First-principles data

[HSE06@PBE] H2ZnSO5 (#2), (100) in-plane biaxial strain of -3.6%: calculated minimum direct band gap = 6.838 eV
[PET-MAD-S 1.6 (machine-learned potential)] TiNbN2 (Pmm2): volume per atom = 10 Å³/atom
[GGA-PBEsol] SiGe7 (#156) (remark: without LO-TO splitting): maximum zone-center phonon frequency (no LO-TO splitting) = 389 cm^-1
[r²SCAN] Zn-Al compound ZnAl (#221) (remark: doubtful: the cell is unstable against strain in DFT): C11 = 49.92 GPa, C12 = 95.86 GPa, C44 = 28.74 GPa
[r²SCAN] niobium titanium tungsten nitride NbTi2W3N6 (#156), under 2.5 GPa: volume change = -0.718 %
[GGA-PBE] yttrium fluoride (YF3) (#62) (remark: doubtful): direction-averaged hole mass m_h (harmonic mean) = 6.031 m_e
[PW91] zinc-blende gallium antimonide (#216), biaxially strained by +4.5% in the (001) plane, cell otherwise fixed: min. optical phonon freq. at Γ (imag. as negative) = 188.3 cm^-1
[vdW-DF-cx] NbMoS3 (P21/m) (remark: doubtful: it includes the strain energy of another functional's geometry): formation energy per atom = -1.1 eV atom⁻¹
[GGA-PBEsol] tantalum carbide Ta8C5 (#166) (remark: doubtful: it includes the strain energy of another functional's geometry): formation energy per atom = -0.6 eV atom⁻¹
[r²SCAN] sodium bismuth sulfide (NaBiS2) (#166): volume per atom = 24 Å³/atom
[MACE-MPA-0 (machine-learned potential)] Y2Pt2AsSb (#160): C44 = 26.83 GPa, VRH Poisson's ratio = 0.359, polycrystalline longitudinal sound velocity = 4.014 km/s, aggregate shear-wave velocity V_S = 1.885 km/s, θ_D from elastic constants = 222.1 K
[GGA-PBEsol] B1 potassium fluoride, uniaxial strain ε = +2% along [001]: volume per atom = 19 Å³/atom [lab value: unstrained KF (Fm-3m): volume 19.11 Å³/atom (diffraction)]
[GGA-PBEsol] spinel cadmium aluminate, uniaxial strain ε = +1.6% along [001] (remark: without LO-TO splitting): maximum zone-center phonon frequency (no LO-TO splitting) = 760 cm^-1
[GGA-PBEsol] purple plague (Al2Au) (#225): formation energy per atom = -0.5 eV atom⁻¹ [lab value: formation enthalpy -30.2 kcal/mol (298 K)]
[LDA (VWN)] PbZnSeTe (#160): electronic density of states near the Fermi level (within about 0.2 eV) = 0.115 states/eV per atom
[GGA-PBEsol] rubidium palladium platinum carbide Rb4PdPtC4 (#12): unit cell dimension a = 13.93 angstrom, b = 5.330 angstrom, length of lattice vector c = 9.230 angstrom, crystal density = 4.474 g/cm^3, mean NN distance = 2.150 angstrom, ∠(a, c) of the conventional cell = 131.5 deg
[PET-MAD-S 1.6 (machine-learned potential)] CuGaSeTe (I212121): min. optical phonon freq. at Γ (imag. as negative) = 56.51 cm^-1
[PBE+D3(BJ)-ATM] tin zirconium oxide SnZrO3 (#160), (0001) in-plane biaxial strain of -0.5%: static dielectric constant = 27
[GGA-PBEsol] bismuth iron aluminum oxide Bi2FeAlO6 (#146), (0001) in-plane biaxial strain of -2% (remark: not the ground state): unit cell dimension a = 5.378 angstrom, length of lattice vector c = 13.79 angstrom, crystal density = 8.607 g/cm^3, mean NN distance = 1.989 angstrom, shortest Bi–neighbor distance in the first coordination shell = 2.302 angstrom, longest Bi–neighbour distance in the first coordination sphere = 2.425 angstrom
[GGA-PBEsol] copper gallium diselenide (CuGaSe2) (#194) (remark: doubtful): electronic density of states near the Fermi level (within about 0.2 eV) = 0.055 states/eV per atom
[revPBE] chalcopyrite copper indium sulfide: calculated E_gap = 0.2 eV [lab value: band gap 1.5 eV (tetragonal, direct)]
[GGA-PBEsol] Na2CdSnSe4 (C2/m), -2.25% biaxial strain in the (010) plane: volume per atom = 23 Å³/atom
[GGA-PBEsol] B2 cesium chloride, (111) in-plane biaxial strain of +1%: static dielectric constant = 9 [lab value: unstrained CsCl (Pm-3m): static permittivity 7.2]
[MACE-MPA-0 (machine-learned potential)] SrPbZrTiO6 (#99): volume per atom = 14 Å³/atom